Benchmark for C8H4Cl12CuN6 (P-1)

### Volume
| source | value | notes |
|---|---|---|
| r2SCAN+rVV10 | 17.07 Å³/atom | calculated |
| expt. | 17.81 Å³/atom | 296 K, diffraction |